DFT results

Be3Te2Se (Cmc2_1) by HSE06 → calculated VBM–CBM gap 3.2 eV
Si: the Si(001) surface with 1 B and 2 Ga added, structure 4e8c86 by PBEsol → energy relative to the starting structure -0.15 eV
Ir2La (Fd-3m), (111) surface by r2SCAN → E_vac − EF 2.8 eV
isolated Sn impurity in HfO2 at Δμ(O) = −3 eV by r²SCAN (Freysoldt) → adiabatic detrapping energy of the first captured electron 0.402 eV, optical trap depth of the first electron 1.54 eV, binding energy Eb 0.000 eV
SnRuPr (Pnma) by r2SCAN → volume 23 Å³ per atom
LaTi3SnSb3 (Fmmm) by r2SCAN → volume 23 Å³ per atom
NbP2 (C2/m), (10-1) surface by r2SCAN → surface energy 1.2 J/m2
GeO (Pca21), (010) surface by r²SCAN+rVV10 → ionisation potential from a semi-local functional 5.12 eV, semi-local DFT electron affinity (EA) 2.98 eV
selenium-doped Al39Ga9N48 subjected to +1% strain by r²SCAN (Freysoldt) → depth of the (+/−) charge transition level -0.370 eV, correlation energy (U) 0.844 eV, photoionization energy 0.346 eV
InSe: monolayer InSe with 3 S added and 1 Se removed, structure 594dd7 by PBEsol → energy relative to the starting structure 0.01 eV
Gd3O4F (I-4m2) by r2SCAN → ΔHf -3.7 eV per atom
ZnCs2O2 (Ibam) by r2SCAN → volume 23 Å³ per atom
−2%-strained (111)-oriented diamond with fluorine surface termination by PBEsol → grafting energy 1.31 eV per site
Al2Se3 (Cc), treated as non-magnetic by HSE06+D3 → ΔHf -1.0 eV per atom [observed: Al2Se3 (Cc): formation enthalpy -566.8 kJ/mol (powder, 298 K, tabulated standard enthalpy of formation)]
Ta2B (Cmcm) by r2SCAN → volume 14 Å³ per atom [observed: Ta2B (I4/mcm): volume 13.56 Å³/atom (diffraction)]
Bi2Mg2Ba (P-3m1) by r²SCAN+rVV10 → ρ_calc 5.93 g cm⁻³, energy relative to competing phases -98 meV per atom, crystal binding energy relative to isolated atoms 2.98 eV per atom [observed: density 5.95 g/cm³ (Al2CaSi2 type, X-ray density)]